Simulation summary

Crystal & Space group & Case & observed & Functional & Remark & Largest atomic spin magnetic moment [Bohr magnetons] \\
\hline
Li2NiW2O8 & P-1 & -1.5% biaxial strain in the (010) plane, other dimensions held & Li2NiW2O8 (P-1): ordered moment = 1.8 μB (for Ni, at 1.5 K, by neutron diffraction, on a powder) & PBE & - & 1.619 \\
GdYBi2 & R-3m & on the lattice of GdYSb2 & - & r2SCAN & - & 7.067 \\
LiCoOsO4 & P4122 & - & - & PBE+U & - & 2.520 \\
SnCu3O4 & P2/m & at 1.5 GPa & - & HSE06 & - & 0.740 \\
NaFeV2O7 & P2/c & - & - & r2SCAN & - & 4.090 \\
FeI3O9 & P63 & - & ordered moment = 4.08 μB (for Fe, 1.6 K, neutron powder diffraction) & r2SCAN & not the ground state & 4.110 \\
LaFe2SbO6 & R32 & on the lattice of LaSc2SbO6 & - & r2SCAN & - & 4.139 \\
Cd2CrPO6 & Cmcm & - & - & PBE+U & - & 2.920 \\